* rhombohedral S: OFR2 longitudinal speed of sound 2.85 km/s, transverse speed of sound 1.72 km/s, Debye temperature 189 K; vs experimental value: S (α, orthorhombic, Fddd): Debye temperature 527 K (298 K)
* orthorhombic SiSe2 [Ibam]: OFR2 volume 28 Å³/atom; vs experimental value: volume 28.28 Å³/atom (diffraction)
* ferroelectric Sn2P2S6: PBE0 (remark: it relaxed far from the starting structure) volume 25 Å³/atom; vs experimental value: volume 22.86 Å³/atom (diffraction)
* BiPS4 [Ibca, no. 73]: revPBE+D3 energy of formation -0.4 eV/atom
* ruthenium germanide Ru2Ge3 [P-4c2, no. 116]: AM05 lattice constant a 5.703 Å, lattice constant c 9.204 Å; vs experimental value: a = 5.67, c = 9.184 Å (diffraction)
* GdPt [Pnma]: B3LYP net moment 3.5 μB/atom; vs experimental value: net moment 3.35 μB/atom (at 4.2 K, from the spontaneous magnetisation)
* rock-salt KBr [Fm-3m]: r2SCAN+rVV10 bulk modulus 18 GPa; vs experimental value: bulk modulus 15.4 GPa
* pyrochlore Y2Ti2O7: PBE+D3 energy of formation -3.4 eV/atom; vs experimental value: formation enthalpy -3874 kJ/mol (298 K)
* rock-salt BaO [Fm-3m]: r²SCAN bulk modulus 76 GPa; vs experimental value: bulk modulus 66.2 GPa (halite, 298 K, isothermal, K' fixed at 5.7)
* LaFeO3 perovskite [Pnma, no. 62]: BLYP (remark: in its own antiferromagnetic order) net moment 0.0 μB/atom; vs experimental value: saturation moment per atom 0.0088 μB (orthorhombic perovskite, single crystal, in a saturating field, weak ferromagnetic moment of canted antiferromagnet)
* Mg2Si [Fm-3m]: SCAN bulk modulus 60 GPa; vs experimental value: bulk modulus 55 GPa
* tetragonal CsAuI3 perovskite [I4/mmm], on the r2SCAN+rVV10 structure: PBE0 computed band gap 1.3 eV; vs experimental value: band gap 1.31 eV (mixed-valence double perovskite, direct)
* Heusler Ni2TiGa: HSEsol net moment 0.2 μB/atom
* CrF2 [P21/c]: PBE+D3 (remark: D3 may have made this false) computed band gap 1.3 eV
* tetragonal PbTiO3: revPBE+D3 volume 13 Å³/atom; vs experimental value: volume 12.67 Å³/atom (158 K, diffraction)
* Ba2Cu3O4Cl2 [I4/mmm]: DFT-LDA net moment 0.1 μB/atom